Within DFT-PBE, PdAu3 (Fm-3m) is found to have a density of states N(E) averaged over approximately E_F ± 0.4 eV of 0.327 states/eV per atom. Within DFT-PBEsol, neutral antisite Sn on the Li sublattice (Sn_Li) (site 1 of 6) in orthorhombic Li7Sn2 (No. 65) (36-atom supercell) is found to have an average outward displacement of the defect's nearest neighbors of 0.112 Å and a maximum displacement of a host atom from its unrelaxed position of 0.239 Å. orthorhombic NiGaS2Br2 (No. 25) was studied in DFT-HSE06 (remark: doubtful), where its magnetization M equals 0.03 μ_B/atom. a L12 TaCo3(111) slab (thickness t = 8.3 Å) was studied in DFT-r2SCAN, where its work function φ equals 4.98 eV. InAlN2 (Pmn21) was studied in DFT (LDA), where its cell volume per atom equals 12.5 Å3/atom. an orthorhombic CuSn4(110) slab (No. 68) (thickness t = 8.3 Å) was studied in DFT-r2SCAN, where its surface formation energy equals 0.38 J/m^2. Within DFT-PBE, monoclinic AlInGa2Sb4 (No. 6) is found to have a highest Γ-point phonon frequency of the simulation cell of 294.3 cm⁻¹ and an E_mix (ref. InGaSb2 and AlGaSb2, both Pmn21) of 3.458 meV per atom. an orthorhombic AlB2N2P(100) slab (No. 44) (thickness t = 4.0 Å) was studied in DFT-PBEsol, where its work function φ equals 4.73 eV. Within MS2, C54 TiSi2 (Fddd) is found to have a calculated energy gap of 0.00 eV. In experiments on it, the band gap is 0 eV (a metal, no gap). Within rev-vdW-DF2, a two-dimensional (2D) nanosheet of orthorhombic PbSnNF (No. 25) (3 layers thick) is found to have an average nearest-neighbor distance of 2.275 Å, a geometric thickness (center to center of the outermost atoms) of 12.74 Å and an average spacing between adjacent layers of 5.083 Å. Within PBE+D3(BJ), In at the Mo position (In_Mo) in orthorhombic WMoS4 (No. 51) (substituted fraction x = 1/4) is found to have an energy of substitution of 5.58 eV. Within DFT-PBEsol, a neutral N interstitial in GaAl3N4 (P3m1) (under +3% of biaxial strain in the (0001) plane, 32-atom cell) is found to have a largest local magnetic moment (spin contribution) of 0.309 μB. Within DFT-PBEsol, Te at the Sb position (Te_Sb) (next to 1 Al and 3 B) in trigonal AlBSb2 (No. 156) (substituted fraction x = 1/18) is found to have an a-axis lattice constant of 4.005 Å, a cell parameter along the c axis of 6.775 Å, a mean dopant-site bond length (CN = 4) of 2.574 Å and a volume change per atom of 0.901 %. Within HSE06@PBE, the (010) surface of alpha-HGaO2 (Pnma) (7.4 Å film) is found to have an ionization potential (IP) of 8.03 eV. a hexagonal MgIn5(10-10) slab (No. 189) (thickness t = 10.1 Å) was studied in DFT-r2SCAN, where its work function φ equals 4.09 eV. Within PBE+D3(BJ), monoclinic BiAs3Sb4Se6Te6 (No. 6) is found to have an E_mix (ref. Bi2Sb2Se3Te3 and As2Sb2Se3Te3, both Cm) of 13.56 meV per atom.